[HSE] (110) CuInS₂ surface (Pnma, no. 62), film thickness 9.2 Å: theoretical band gap = 1.80 eV; vs experiment: bulk CuInS2 (chalcopyrite, I-42d): band gap 1.55 eV (single crystal, optical absorption)
[GGA-PBEsol] MgTa₂Se₄ (Pnnm, no. 58): bulk modulus = 80 GPa
[GGA-PBEsol] Ba₂GeO₄ (I4/mmm, no. 139): theoretical band gap = 2.50 eV
[HSE] (112̄0) ScInSe₂ surface (R3m, no. 160), film thickness 7.6 Å: theoretical smallest direct gap = 1.487 eV
[r2SCAN0] CaPdF₄ (I4/mcm, no. 140), Sc-on-Ca substitution, 1 of 4 replaced (remark: doubtful): theoretical widest gap near the Fermi level = 1.495 eV
[GGA-PBEsol] (010) Mg₂La₃In₄ surface (C2/m, no. 12), film thickness 7.4 Å: density of states within about 0.2 eV of the Fermi level = 0.982 states/eV per atom
[MACE-MPA-0 (machine-learned potential)] L12 CrPd₃, neutral H interstitial defect, chromium-rich, 32 atoms/cell: formation energy = -0.16 eV
[r²SCAN] Ca2MgRh2 (P4/mbm): density of states within about 0.2 eV of the Fermi level = 0.329 states/eV per atom